We ran PBEsol+U on cubic perovskite KMnF3 (No. 221) and found that its total magnetic moment per atom is 0.00 Bohr magnetons per atom.
When LiPd (No. 187) is calculated with SevenNet-l3i5 (machine-learned potential), the GH is 26.59 GPa, the E_VRH is 71.51 GPa, the C11 is 136.9 GPa, the C12 is 81.76 GPa, the C13 is 37.76 GPa and the C33 is 115.9 GPa.
When wurtzite ZnO (P63mc) (-1.5% uniaxial strain along [0001]) is calculated with PBEsol, the cell volume per atom is 11.7 Å3/atom. As measured, unstrained ZnO (P63mc) has a volume of 11.90 Å³/atom (293 K, diffraction).
When ZrN (No. 216) is calculated with LDA, the ρ is 5.941 g/cm^3, the mean distance to the closest neighbouring atom is 2.122 Å, the a-axis length is 4.900 Å and the minimum pair distance r_min around Zr sites is 2.122 Å. As measured, ZrN (phase not stated) has a density of 7.09 g/cm³ (cubic).